Computed values

Task: estimate the SCAN result for Nb5Si3 (I4/mcm).
Answer: volume 16 Å3/atom
Measurements on it find a volume of 15.91 Å³/atom (diffraction).

Q: What does QSGW give for Zn2CaP2 (P-3m1) (on the r2SCAN structure)?
A: The computed E_gap is 2.0 eV.

Task: estimate the r2SCAN+D3 result for alunite (KAl3S2O14H6).
Answer: volume 9 Å3/atom
As measured, it has a volume of 9.42 Å³/atom (diffraction).

Task: estimate the rev-vdW-DF2 result for UO2 (Fm-3m).
Answer: C33 384 GPa, C44 74.9 GPa and C66 74.9 GPa
When it is measured, the C44 is 59.7 GPa (experiment of Fritz).

Task: estimate the r2SCAN0 result for V4Ba3O13 (C2/c).
Answer: lattice parameter a 15.878 angstrom, lattice constant b 8.859 angstrom, cell length c 10.205 angstrom and β angle 111.55 °
In the lab, it shows a = 16.107, b = 8.949, c = 10.171 Å (powder XRD, on the paper's own axes).

Task: estimate the PBE0 result for V3LiO8 (P2_1/m).
Answer: lattice parameter a 6.775 angstrom, lattice constant b 3.542 angstrom, cell length c 11.753 angstrom and β angle 105.10 °

Task: estimate the vdW-DF2 result for CuBiOSe (P4/nmm).
Answer: lattice parameter a 4.066 angstrom and cell length c 9.562 angstrom
As measured, CuBiOSe (P4/nmm) has a = 3.926, c = 8.918 Å (ZrCuSiAs-type tetragonal, ceramic, 300 K, XRD Rietveld refinement).

Q: What does SCAN give for AgPdI3O9 (P-1)?
A: The E_f is -0.4 eV atom⁻¹.

Task: estimate the revPBE result for Cr3C2 (Pnma).
Answer: E_f -0.1 eV atom⁻¹
In the lab, Cr3C2 (Pnma) shows a formation enthalpy of -92.1 kJ/mol (298 K).

Q: What does vdW-DF3-opt2 give for BiPS4 (Ibca)?
A: The volume is 24 Å3/atom.
When BiPS4 (Ibca) is measured, the volume is 24.13 Å³/atom (diffraction).

Q: What does SCAN give for BaV2O5(SeO3) (Pnma)?
A: The E_f is -2.4 eV atom⁻¹.

Task: estimate the PET-OMATPES (a learned potential that was trained on r2SCAN), at its own relaxed structure and not DFT's result for C14 Os2La.
Answer: volume 19 Å3/atom
In the lab, Os2La (Fd-3m) shows a volume of 19.29 Å³/atom (diffraction).

Q: What does optB88-vdW give for CrP4 (C2/c)?
A: The P-wave velocity is 8.12 km s⁻¹, the transverse acoustic velocity is 5.06 km s⁻¹ and the θD is 660 K.

Q: What does BEEF-vdW give for orthorhombic ZnGeN2?
A: The volume is 12 Å3/atom.
In experiments on ZnGeN2 (Pna21), the volume is 11.40 Å³/atom (diffraction).

Task: estimate the HSE06 hybrid DFT result for In4Ba5Te4S7 (Imm2).
Answer: lattice parameter a 4.393 angstrom, lattice constant b 39.459 angstrom and cell length c 7.428 angstrom
Experimentally, In4Ba5Te4S7 (Imm2) has a = 4.376, b = 39.11, c = 7.345 Å (293 K, diffraction, on the paper's own axes).

Q: What does BEEF-vdW give for hexagonal P4O10 (R3c)?
A: The computed E_gap is 5.5 eV.
When P4O10 (amorphous) is measured, the optical gap is 8.6 eV (UV absorption edge).